First-principles data

## rhombohedral Ca3MoAs3 in R-3
r2SCAN meta-GGA results
magnetization M: 0.0 Bohr magnetons per atom

## Nb2Co3Ga in P63/mmc, no spin
r2SCAN meta-GGA results
mean atomic volume: 13 A^3/atom

## triclinic Cs3TlPoS in P-1
r2SCAN with spin-orbit coupling results
valence-band-edge spin splitting calculated with r²SCAN: 0.000 meV
Rashba parameter at the VBM (r2SCAN): 0.00 eV Å
CB-edge spin splitting Δc from r2SCAN: 0.000 meV
r²SCAN conduction-band-edge Rashba constant: 0.00 eV Å
valley splitting at the valence band maximum (r2SCAN): 0.000 meV

## Li2CdSiO4 in Pmn21
r2SCAN meta-GGA results
mean atomic volume: 11 A^3/atom
lab value: Li2CdSiO4 (Pnma): volume = 11.11 Å³/atom (diffraction)